Calculated properties

- In3Ga2Sb5 (F222), Ge substituting for Sb (site 3 of 3), 1 in 15: PET-OMAD-S+D3(BJ) (machine-learned potential) ΔE_sub 0.58 eV
- ordered Cs2Te0.5Se2.5 (#8): GGA-PBEsol enthalpy of formation -0.85 eV atom⁻¹
- Ti2Y2O5S2 (#139), (101) facet, 7.4 Å thin film: HISS theoretical smallest valence-to-conduction band gap at the same k-point 2.857 eV [experiment: bulk Ti2Y2O5S2 (I4/mmm): band gap 1.9 eV]
- L12 Fe3Ge: GGA-PBEsol average DOS within approximately ±0.4 eV of the Fermi level 0.936 states/eV per atom, degree of spin polarisation around EF -54.30 %, largest local magnetic moment (spin contribution) 2.147 μB [experiment: ordered moment 2.2 μB (for Fe, magnetization and Mossbauer spectroscopy)]
- NiHfP2 (P4/nmm): r2SCAN+SOC (remark: doubtful: the average over energy may be far from the value at the Fermi level itself, and can even change the other way) average DOS within approximately ±0.4 eV of the Fermi level 0.479 states/eV per atom
- CsMnInCl6 (cesium manganese indium chloride) (#149), (11-20) facet, 6.5 Å thin film: GGA-PBEsol E_vac − E_VBM 5.99 eV
- Mg2TaN3 (magnesium tantalum nitride) (#15), (110) facet, 14.9 Å thin film: HSEsol E_vac − E_VBM 4.90 eV
- Te2As2Se, neutral Te-on-Se antisite in a sheet, 60-atom cell: WC E_vac − E_VBM 4.80 eV
- BeAg2SnS4 (beryllium silver tin sulfide) (#121): r2SCAN+SOC CBM effective mass 0.20 m₀
- TiVO4 (Pmma), (100) surface, 5.7 Å film: r2SCAN+D3(BJ)-ATM E_surf 0.82 J/m2
- Ga3AlSbAs3 (Amm2): MACE-MPA-0 (machine-learned potential) bulk modulus B0 57 GPa
- ZrPdNiSn intermetallic (#216): SevenNet-0 (machine-learned potential) (remark: without LO-TO splitting) highest Γ-point phonon frequency 153 1/cm